First-principles data

Within r2SCAN, CaSnN2 (Pna21) is found to have a theoretical bandgap of 1.80 eV. In experiments on CaSnN2 (R-3m), the band gap is 2.3 eV (UV-vis diffuse reflectance).

SbAs₃Se₆ (Pm) was studied in HSE06, where its theoretical bandgap equals 0.56 eV.

Within HSE06, Y2Te2S (R-3m) is found to have a theoretical bandgap of 1.11 eV.

Within r2SCAN, AlRhO2 (R-3m) is found to have a theoretical bandgap of 0.00 eV.

Within HSE06, bismuth zinc titanate (Cm) is found to have a theoretical bandgap of 3.23 eV.

Within PBE, rhenium monoxide (Pm3̄m) is found to have a theoretical bandgap of 0.00 eV.

Within r2SCAN+rVV10, yttrium oxychloride (P2₁3) is found to have a theoretical bandgap of 5.66 eV.

Ir3In2S2 (R-3m) was studied in r2SCAN, where its theoretical bandgap equals 0.00 eV.

Within HSE06, NaLaO2 (I41/amd) is found to have a theoretical bandgap of 4.55 eV.

Within HSE06+D3, 2H beta-gallium selenide is found to have a theoretical bandgap of 1.76 eV. Experiment gives it a band gap of 2.0 eV.

Within PBE, CoTaGe (Pnma) is found to have a theoretical bandgap of 0.00 eV.

RbCsS (P4/nmm) was studied in HSE06, where its theoretical bandgap equals 3.16 eV.